At the PET-OMAD-S (machine-learned potential) level, GaIn2Sc3N6 [P2/m] shows a volume of 11.4 Å³/atom. At the CHGNet 0.3.0+D3(BJ) (machine-learned potential) level, Sn2S3Se [P-1] (under biaxial strain of -0.8% in the (100) plane) shows a volume of 22.9 Å³/atom. At the MACE-MPA-0 (machine-learned potential) level, Al2La6O [Fm-3m] ([110] axis strained uniaxially by +1.5%) shows a volume of 28.5 Å³/atom. At the MS-PBEl level, Ru3Ta [P6_3/mmc] shows a volume of 14.5 Å³/atom. According to DFT-PBEsol, Ga4Pb3CaO10 [P1] has a volume of 13.2 Å³/atom. According to rVV10, InPd3Sr2 [R-3m] has a volume of 22.9 Å³/atom. According to DFT-PBEsol, palmierite-type Nb2Ba3O8 [R-3m] (under biaxial strain of -2.4% in the (0001) plane) has a volume of 16.5 Å³/atom. Experimentally, unstrained Nb2Ba3O8 (R-3m) has a volume of 17.29 Å³/atom (diffraction). According to DFT-PBEsol, ZrLiSe2 [P-3m1] has a volume of 19.4 Å³/atom. According to DFT-HSE06, Mo2P3 [P-6m2] has a volume of 15.2 Å³/atom. According to r2SCAN+D3(BJ), AlPtMo3Ti3 [R3] has a volume of 15.3 Å³/atom. According to DFT (LDA), SnPbInI7 [Cm] has a volume of 35.6 Å³/atom. At the AM05 level, TlCs2Cl5 [I4mm] shows a volume of 38.9 Å³/atom. As measured, TlCs2Cl5 (Pnma) has a volume of 32.49 Å³/atom (diffraction). According to DFT-PBEsol, HfZn2O4 [C2/m] has a volume of 12.7 Å³/atom. At the SOGGA level, La2Ca3 [R-3m] shows a volume of 37.9 Å³/atom. At the MACE-MPA-0 (machine-learned potential) level, AlIn3N4 [R3m] shows a volume of 14.7 Å³/atom. According to DFT-PBEsol, AlB2-type NbB2 [P6/mmm] has a volume of 9.1 Å³/atom. At the r2SCAN+D3(BJ) level, Mg2SiO4 [P-3m1] ([1-100] axis strained uniaxially by +2.4%) shows a volume of 10.4 Å³/atom. In the lab, unstrained Mg2SiO4 (Pnma) shows a volume of 10.34 Å³/atom (diffraction). At the DFT-PBEsol level, 4H-SiC [P63mc] (+1.6% uniaxial strain along [11-20]) shows a volume of 10.4 Å³/atom. As measured, unstrained SiC (R3m) has a volume of 10.33 Å³/atom (diffraction). According to PET-OMat-S (machine-learned potential), Mg3SnSe4 [P4/mmm] has a volume of 23.0 Å³/atom. According to r2SCAN+rVV10, MoNbN [P4/nmm] (under biaxial strain of -1% in the (001) plane) has a volume of 12.2 Å³/atom. According to r2SCAN+D4, ZnMgO2 [Pmn2_1] (under biaxial strain of +1.6% in the (001) plane) has a volume of 12.3 Å³/atom. At the DFT-PBEsol level, MoLaRa2O6 [Fm-3m] (under biaxial strain of -1% in the (001) plane) shows a volume of 15.8 Å³/atom. According to Tersoff (force field), zinc-blende SiGe (under biaxial strain of +3.6% in the (111) plane) has a volume of 22.5 Å³/atom. According to DFT-HSE06, Mg2Ba2As2O [I4/mmm] has a volume of 23.7 Å³/atom. At the DFT-r2SCAN level, ZnFrI3 [P6_3/mmc] shows a volume of 41.3 Å³/atom. According to DFT-PBEsol, Ga2MgO4 [Cmcm] has a volume of 9.4 Å³/atom. At the DFT-HSE06 level, W2Mg3N6 [I4/mmm] shows a volume of 12.0 Å³/atom. At the DFT-r2SCAN level, HgPb3S2Se2 [R3m] shows a volume of 26.6 Å³/atom. At the DFT-HSE06 level, Zr3MgN [Pmmm] (12 GPa) shows a volume of 17.3 Å³/atom. According to DFT-HSE06, TaNbCo4Al6 [I4/mmm] (-1% biaxial strain in the (100) plane) has a volume of 12.7 Å³/atom. At the PET-OMAD-S (machine-learned potential) level, Pd3PtNb2 [Pmm2] shows a volume of 15.3 Å³/atom. According to PET-OMAD-S (machine-learned potential), CdPb5Se6 [C2/m] has a volume of 27.4 Å³/atom.